When niobium digermanide (I4/mmm) (on the lattice of VGe2) is calculated with PBEsol (remark: without LO-TO splitting), the highest optical phonon frequency at Γ is 257 cm⁻¹.
When PdNiGe (P4/nmm) is calculated with AM05, the density of states within about 0.2 eV of the Fermi energy is 0.158 states/eV per atom.
When MgInAlTe4 (I-4) is calculated with r2SCAN, the orientationally averaged effective hole mass (harmonic average) is 0.433 m₀.
We ran PBEsol on ordered PbGe0.25Sn0.75 (Amm2) and found that its formation enthalpy is 0.21 eV atom⁻¹.
We ran DD-r2SCANH on 33R-SiC (R3m) (+1% biaxial strain in the (11-20) plane) and found that its calculated band gap is 3.05 eV. Measurements on unstrained SiC (33R, R3m) find a band gap of 3.0 eV.
When MgSc2Te4 (R-3m) is calculated with BEEF-vdW (remark: doubtful), the CBM effective mass is 0.68 m₀.
When AgMgInS3 (Cm) is calculated with HISS+SOC (remark: doubtful), the orientationally averaged effective hole mass (harmonic average) is 1.040 m₀.
When Ni2PtPd (P4/mmm) is calculated with HSE06 (remark: without LO-TO splitting), the highest optical phonon frequency at Γ is 236 cm⁻¹.
We ran PBEsol on ordered Sn0.25Si0.75 (P-6m2) (+0.5% uniaxial strain along [0001]) and found that its min. optical phonon freq. at Γ (imag. as negative) is 47.30 cm⁻¹, its lattice thermal conductivity at 300 K, averaged over x, y and z is 32.20 W m-1 K-1, its κ_L (⊥ c, 300 K) is 38.52 W m-1 K-1, its c-axis lattice thermal conductivity at 300 K is 19.55 W m-1 K-1 and its directionally averaged lattice thermal conductivity at 300 K without isotope scattering is 34.92 W m-1 K-1.
We ran GFN1-xTB (tight binding) on ordered In0.5Al0.5P0.75As0.25 (P-4m2) (+1.5% uniaxial strain along [110]) and found that its min. optical phonon freq. at Γ (imag. as negative) is 31.42 cm⁻¹.
When SnPo (F-43m) is calculated with PBEsol (remark: without LO-TO splitting), the highest optical phonon frequency at Γ is 102 cm⁻¹.
When Nb2CuCS2 (P3m1) (at 7.5 GPa) is calculated with r2SCAN, the density of states within about 0.2 eV of the Fermi energy is 0.245 states/eV per atom.
We ran PET-OMat-S (machine-learned potential) on CrMoSi4C6 (P3m1) and found that its formation enthalpy is 0.08 eV atom⁻¹.
When ScB3N4 (Pm) is calculated with RPA@r2SCAN, the formation enthalpy is -0.99 eV atom⁻¹.
We ran rVV10 on NiGa2S4 (C2/m) and found that its lattice parameter along the a axis is 6.362 Å, its lattice parameter b is 3.670 Å, its length of lattice vector c is 12.07 Å, its density ρ is 3.848 g/cm3, its ⟨d_NN⟩ is 2.304 Å and its interaxial angle β in the conventional cell is 90.05 deg.
When In3GaAl2P6 (Pmm2) is calculated with SOGGA11-X, the calculated direct band gap is 4.009 eV.
When CdTaN2 (P4/mmm) is calculated with HSE06, the calculated band gap is 0.00 eV.
We ran QSGW on LiSiNO (Pmmn) and found that its calculated band gap is 6.91 eV.
When HfSn2S5Se (Cm) is calculated with HSE06+D3(BJ), the calculated band gap is 1.33 eV.
We ran r2SCAN on Mg3Mn3Se4Te2 (P3m1) (+1% biaxial strain in the (0001) plane) (remark: not the ground state) and found that its maximum atom-resolved spin moment is 4.546 Bohr magnetons, its strain-induced change in total energy is 1.372 meV atom⁻¹ and its average in-plane normal stress (+ tensile, − compressive) is 0.777 GPa.
We ran PBEsol on TiWC (I4_1md) and found that its formation enthalpy is -0.46 eV atom⁻¹.
We ran r2SCAN on TiPd3 (I4/mmm) and found that its e-ph resistivity at 300 K (I ∥ ab) is 15.70 uOhm cm, its phonon contribution to the c-axis resistivity at 300 K is 11.77 uOhm cm, its electron-phonon coupling strength λ is 0.183 and its mean free path l_e of conduction electrons at 300 K is 12.35 nm.
We ran r2SCAN on cinnabar cadmium telluride (+1.2% biaxial strain in the (10-10) plane) and found that its cell volume per atom is 31.8 Å³/atom. Measurements on unstrained CdTe (F-43m) find a volume of 34.01 Å³/atom (diffraction).
When Hf2TaV3N6 (R32) (on the lattice of Hf2TaNb3N6) is calculated with r2SCAN (remark: doubtful), the room-temperature resistivity is 164.1 uOhm cm.